Calculated properties

* Al6 As5 P1 in C222, +1.5% biaxial strain in (001), no Poisson relaxation: OFR2 theoretical lowest direct band-gap energy E_dir 1.521 eV
* m-LaNbO4: LDA theoretical lowest direct band-gap energy E_dir 3.769 eV; vs expt.: band gap 4.35 eV (monoclinic fergusonite, powder, UV-vis diffuse reflectance)
* Al5C3N in P63mc, +1.5% biaxial strain in the (10-10) plane: GGA-PBEsol theoretical lowest direct band-gap energy E_dir 1.503 eV
* Cd1 Mg1 Pb1 Te4 Zn1 in P2/m: B3PW91 theoretical lowest direct band-gap energy E_dir 1.529 eV
* F2 Mn2 O1 Se2 Sr2 in I4/mmm: HSE theoretical lowest direct band-gap energy E_dir 3.174 eV, maximum spin magnetic moment on a single atom 4.242 μ_B
* Ba1 Na4 Sb2 in R-3m: HSE theoretical lowest direct band-gap energy E_dir 1.372 eV
* CaAl2O4 in P21/m, +1.6% biaxial strain in the (001) plane, other dimensions held: HSE theoretical lowest direct band-gap energy E_dir 6.789 eV, energy difference ΔE with respect to the unstrained lattice 7.110 meV atom⁻¹, average in-plane normal stress (+ tensile, − compressive) 6.673 GPa
* CsRb3TeHI in Imm2, +4.5% shear strain between [100] and [010]: GGA-PBEsol theoretical lowest direct band-gap energy E_dir 2.108 eV
* Al1 Cd2 Li1 Se4 in I-4, 2 GPa: GW (G0W0 from r2SCAN) theoretical lowest direct band-gap energy E_dir 3.189 eV
* rutile GeO2 in P42/mnm, uniaxial strain ∥ [110]: +1%: B3LYP theoretical lowest direct band-gap energy E_dir 3.899 eV; vs expt.: unstrained GeO2 (rutile, P42/mnm): band gap 4.68 eV (10 K, optical absorption)
* ZnGeO3 in R-3, on the lattice of ZnSnO3: HISS theoretical lowest direct band-gap energy E_dir 3.901 eV
* O2 Rb1 Sc1 in P63/mmc, 6 GPa: LDA (VWN) theoretical lowest direct band-gap energy E_dir 3.801 eV
* SrFI in P4/nmm: r²SCAN theoretical lowest direct band-gap energy E_dir 5.126 eV
* WMo3S6Te2 in P3m1, +1.2% biaxial strain in the (0001) plane: rev-vdW-DF2 theoretical lowest direct band-gap energy E_dir 1.169 eV
* ordered ZnS0.6Te0.4 in C2, +3% strain along [010], no Poisson relaxation: HSE theoretical lowest direct band-gap energy E_dir 2.300 eV, energy difference ΔE with respect to the unstrained lattice 5.529 meV atom⁻¹, stress along the uniaxial loading direction (positive for tension) 2.511 GPa
* wurtzite GaP in P63mc, -2.25% equibiaxial strain in (11-20): DD-RSH-CAM theoretical lowest direct band-gap energy E_dir 1.987 eV; vs expt.: GaP (P63mc): band gap 2.19 eV (nanostructure, film, 10 K, photoluminescence excitation)
* Al6 O12 W1 in R-3: DSH theoretical lowest direct band-gap energy E_dir 5.903 eV
* Sc2 Te3 in P21/m: B3PW91 theoretical lowest direct band-gap energy E_dir 1.466 eV
* Ruddlesden-Popper Ba2ZrO4 in I4/mmm, -1% uniaxial strain along [100]: DD-RSH-CAM theoretical lowest direct band-gap energy E_dir 6.080 eV
* Al1 In5 N6 in R3: HSE theoretical lowest direct band-gap energy E_dir 1.299 eV
* ordered ZnS0.25Te0.75 in Amm2: GGA-PBEsol theoretical lowest direct band-gap energy E_dir 0.474 eV
* La1 Lu1 S3 in Pnma: HSE theoretical lowest direct band-gap energy E_dir 3.467 eV
* Ca2 Sr1 Te3 in P-3m1: PBEsol+SOC theoretical lowest direct band-gap energy E_dir 2.261 eV
* Cd4 Mg1 Se5 Te1 Zn1 in Cm, -1% equibiaxial strain in (001): HSE theoretical lowest direct band-gap energy E_dir 1.637 eV, energy difference ΔE with respect to the unstrained lattice 1.206 meV atom⁻¹, average in-plane normal stress (+ tensile, − compressive) -0.681 GPa